Computed values

phonons at Γ and the response to a field (r2SCAN+rVV10) gives PdS2 (space group C2/c) (temperature: 600, bands: hse06, carriers: electrons, doping: 19) a total (electronic + ionic) dielectric constant passed to AMSET of 18.7 and a ħω_po of 22 meV.
DFT-r2SCAN gives Pd2AgHg (space group #123) a formation energy of -0.18 eV atom⁻¹.
DFT-r2SCAN predicts that CaNiCuP2 (space group #129) has a resistivity ρ at 300 K of 29.5 μΩ-cm.
r2SCAN+rVV10 predicts that PbSiF6 (space group #15) has a formation energy of -3.20 eV atom⁻¹.
the Bethe-Salpeter equation (on r2SCAN's bands) gives Be2B3C2N7 (space group Cm) a S1 exciton binding energy (BSE) of 0.537 eV, an energy of the lowest singlet exciton relative to the lowest triplet of 409.2 meV, a first bright exciton's oscillator strength in its most strongly absorbed polarisation of 8.5 per nm³, a total oscillator strength per unit volume of the lowest-energy bright exciton of 2.84 per nm³, an energy difference ΔE between the first non-dark singlet state and the lowest singlet state of 0.000 meV and a splitting between the lowest singlet and the lowest bright exciton of 0.000 meV.
DFT-r2SCAN predicts that CaBeAlSiSb (space group #156) has a formation energy of -0.36 eV atom⁻¹.
r2SCAN+rVV10 gives the (210) face of HfIrAs (space group #62) a specific surface energy of 1.48 J m⁻².
DFT-HSE06 gives YNb3S6 (space group P6322) a calculated band gap of 1.00 eV.
Meep, on r2SCAN predicts that W2RhIr (space group #25) has a photomask dense-line image contrast of 91.5 % and a two-pitch best-focus delta of the mask of 10.5 nm.
DFT-HSE06 predicts that RhIrSe3 (space group R3c) has a calculated Eg^dir of 0.94 eV.
DFT-r2SCAN gives Zn2PtO4 (space group P2/c) a cell volume per atom of 11.2 Å³ per atom.
DFT-r2SCAN predicts that Li15MgCu8Sn8 (space group #216) has a cell volume per atom of 15.5 Å³ per atom.
r2SCAN+rVV10 predicts that Al3SbTe3 (space group #25) has a D_calc of 4.45 g/cm3, an E_hull (compound itself excluded from the hull) of 9 meV/atom and a cohesive energy Ec of 3.51 eV atom⁻¹.
DFT-HSE06 gives 2H-CuScO2 (space group #194) (temperature: 300) a lattice thermal conductivity along the most conductive direction at 300 K from the Boltzmann transport equation with HSE06 of 49.37 W m⁻¹ K⁻¹, an average isotopically pure lattice thermal conductivity at 300 K (BTE, HSE06) of 33.36 W m⁻¹ K⁻¹, a 4-phonon scattering normalised by total scattering for heat-transporting modes at 300 K (phonon Boltzmann equation, HSE06 hybrid DFT) of 8.1 %, a thermal-conductivity-weighted median phonon mean free path at 300 K from HSE06 BTE calculations of 135.1 nm, a HSE06 lattice thermal conductivity in the a direction at 300 K from the phonon BTE of 23.99 W m⁻¹ K⁻¹ and a HSE06-BTE κl ∥ b at 300 K of 23.99 W m⁻¹ K⁻¹.
r2SCAN+rVV10 predicts that BaSr3Zn4Sn19 (space group R3) has a lattice contribution to the thermal conductivity along a at 300 K (Boltzmann transport, r2SCAN functional) of 0.31 W m⁻¹ K⁻¹, a r2SCAN lattice thermal conductivity κL in the b direction at 300 K from the phonon Boltzmann equation of 0.31 W m⁻¹ K⁻¹, a c-axis κ_lat at 300 K from first-principles Boltzmann transport (r²SCAN) of 0.32 W m⁻¹ K⁻¹, a cutoff MFP giving half of the total lattice thermal conductivity at 300 K by the BTE with the r2SCAN meta-GGA of 4.1 nm, a lattice contribution to the thermal conductivity at 300 K (directional average, single isotope per element, r2SCAN + BTE) of 0.31 W m⁻¹ K⁻¹ and a four-phonon scattering rate of heat-carrying phonons normalized to their total rate at 300 K (Boltzmann equation, r2SCAN functional) of 17.0 %.
Boltzmann equation in PET-MAD, on a structure that the potential relaxed and DFT didn't gives NaInO2 (space group #141) (temperature: 300) an off-diagonal share of the lattice thermal conductivity at 300 K in an MLIP-based BTE calculation of 4.45 %, a 4-phonon scattering normalised by total scattering for heat-transporting modes at 300 K (phonon Boltzmann equation, MLFF) of 20.8 %, a phonon mean free path at 50% cumulative lattice thermal conductivity at 300 K (BTE, machine-learning potential) of 56.5 nm, an a-axis lattice thermal conductivity at 300 K (BTE, machine-learned potential) of 10.06 W m⁻¹ K⁻¹, a phononic thermal conductivity κph parallel to the crystallographic b axis at 300 K from the BTE with a machine learning potential (MLP) of 10.06 W m⁻¹ K⁻¹ and a lattice thermal conductivity along [001] at 300 K obtained by solving the BTE with MLIP force constants of 8.85 W m⁻¹ K⁻¹.
DFT-r2SCAN gives perovskite GdScO3 (remark: without LO-TO splitting) an ω_max(Γ) of 663 cm-1. When it is measured, the highest zone-centre phonon is 669 cm⁻¹ (single crystal, polarized Raman scattering at room temperature).
DFT-HSE06 predicts that Sr3Ta2O8 (space group #88) has a calculated band gap of 5.75 eV.
DFT-r2SCAN predicts that YSbSe3 (space group Cmc21) has a formation energy of -1.19 eV atom⁻¹.
DFT-r2SCAN predicts that In3SnO6 (space group #206) has a width of the transparency window above the lowest plasmon of 3.01 eV, a bandwidth of hyperbolic dispersion of 0.00 eV, a chroma C* of 24, a L* of 14, an a* (redness/greenness) of 13 and a CIELAB b* of -20.
DFT-r2SCAN gives MgZr2N3 (space group #15) a difference in reflectivity between polarization directions at a wavelength of 555 nm of 16 points.
DFT-r2SCAN predicts that WRe3C2 (space group #187) has a net spin moment of 0.00 μB per atom.
Boltzmann equation in r2SCAN predicts that BeSiO3 (space group #72) (temperature: 300) has a r2SCAN BTE lattice thermal conductivity at 300 K, averaged over x, y and z of 31.41 W m⁻¹ K⁻¹, a κ_lat along the lowest-conductivity axis (T = 300 K, r²SCAN) of 25.9 W m⁻¹ K⁻¹, a ratio of κL in the most conductive direction to that in the least conductive at 300 K (Boltzmann transport, r²SCAN) of 1.48, a ⟨Γ/ω⟩ (phonon BTE, r2SCAN, 300 K) of 0.81 % and a fraction of the phonon thermal conductivity carried by interband tunneling at 300 K (r2SCAN BTE) of 1.56 %.
DFT-r2SCAN predicts that MgIn6Te7 (space group R-3) has a G of 19 GPa and a Young modulus of 50 GPa.